Simulation summary

HSE06@PBE predicts that a monoclinic ordered Ga₀.₅Al₀.₅N(010) slab in Cm, No. 8 (6.3 Å thick film) has a theoretical smallest direct gap of 3.481 eV.
PBEsol gives monoclinic NiCu₆ in C2/m, No. 12 (remark: doubtful: it includes the strain energy of another functional's geometry) a formation energy of 0.01 eV/atom.
PBEsol predicts that an orthorhombic Cd₂HgF₆(100) slab in Immm, No. 71 (5.8 Å thick film) has an ionization potential of 7.14 eV.
PBEsol gives a film with its surfaces parallel to the (110) planes of Hf₂PtCu (thickness of about 9 Å, with substitution of the outermost Cu by Zn) a density of states within about 0.2 eV of the Fermi level of 0.971 states/eV per atom.
vdW-DF gives a 2D slab of tetragonal CuSnO₂ in P4mm, No. 99 (1-layer-thick film) (remark: doubtful) a density of states within about 0.2 eV of the Fermi level of 0.254 states/eV per atom.
PBE predicts that the neutral Cuᵢ defect in rhombohedral MgPbSeTe in R3m, No. 160 (simulation box of 28 atoms) (remark: doubtful) has a net spin moment of the cell of 0.210 μB and a largest spin moment on one atom of 0.008 μB.
r2SCAN+D3(BJ) predicts that a 2D slab of tetragonal lead(IV) fluoride in I4/mmm, No. 139 (2 monolayers) has an electron effective mass of 0.84 m_e.
r2SCAN gives an orthorhombic Pb₂SnSe₃(100) slab in Immm, No. 71 (10.7 Å thick film) a work function of 4.12 eV.
PBEsol gives a trigonal yttrium trifluoride(101̄0) slab in P3̄m1, No. 164 (13.6 Å thick film) an electron affinity of 1.75 eV.
PBE gives a γ′-TaCo₃(111) slab (10.5 Å thick film) a surface energy of 2.75 J/m2.
MACE-MPA-0 (machine-learned potential) predicts that the neutral v_P defect (site 1 of 2) in tetragonal LaYP₂O₈ in I4̄m2, No. 119 (36-atom cell, μi = μi(pure element)) has a formation energy of 12.00 eV.
r2SCAN predicts that the (001) surface of ZnAs in Pbca (3.8 Å film) has an ionization potential of 4.88 eV.
revPBE gives a tetragonal RhPt(110) slab in P4/mmm, No. 123 (9.6 Å thick film) a work function of 5.24 eV.
PBE gives a trigonal Al₃As₂Sb(112̄0) slab in P3m1, No. 156 (8.3 Å thick film) an ionization potential of 4.97 eV.
MACE-MPA-0 (machine-learned potential) gives monoclinic CoAl₆ in C2/m, No. 12 a lowest optical phonon at the zone centre (negative if imaginary) of 15.71 cm⁻¹.
When the (110) surface of Pd (Fm-3m) is measured, the work function is 5.07 eV ((110) face, from a review of measurements). LDA gives a cubic palladium(110) slab in Fm3̄m, No. 225 (5.6 Å thick film) a work function of 5.35 eV.
PET-MAD-S 1.6 (machine-learned potential) gives the neutral Bi_Te defect (site 2 of 8) in a sheet of Bi₅SbSeTe₈ (30-atom cell, μi = μi(pure element)) a formation energy of 0.66 eV.
PBE predicts that tetragonal Hf₂SnSiO₈ in I4̄m2, No. 119 has an electron effective mass of 0.54 m_e.
HSE06 predicts that monoclinic Ba₄Y₂ScInSe₁₀ in Cm, No. 8 (remark: doubtful: it includes the strain energy of another functional's geometry) has an energy of mixing from Ba2YInSe5 and Ba2YScSe5 in the Cmc21 structure of 5.697 meV/atom.
PBEsol predicts that monoclinic Os₂CrFeSb₆As₂ in Cm, No. 8 has a mean distance from Fe to its 6 nearest neighbours of 2.529 Å and a mean distance from Cr to its 6 nearest neighbours of 2.590 Å.
LDA gives monoclinic TiVSi₄ in P2₁/m, No. 11 a density of states within about 0.4 eV of the Fermi level of 0.481 states/eV per atom.
SevenNet-l3i5 (machine-learned potential) predicts that orthorhombic ZrSnS₄ in Imma, No. 74 has a volume of 24.4 Å³/atom.
PBEsol gives rhombohedral distrontium nitride in R3̄m, No. 166 a theoretical band gap of 0.00 eV.
PBEsol gives an orthorhombic ordered Zr₀.₅Ti₀.₅O₂(100) slab in Pmn2₁, No. 31 (5.8 Å thick film) a surface energy of 0.37 J/m2.